Computed values

Experiment gives unstrained WSe2 (P63/mmc) a highest zone-centre phonon of 310 cm⁻¹ (resonant Raman scattering). 2H-WSe₂ ((0001)-plane biaxial strain: +3%, cell clamped out of plane) was studied in PBE+D3(BJ) (remark: without LO-TO splitting), where its top zone-centre optical mode equals 296 1/cm.

A two-dimensional crystal of AsP (-1.5% in-plane biaxial strain) was studied in PBE+D3, where its electron affinity (EA) equals 3.99 eV.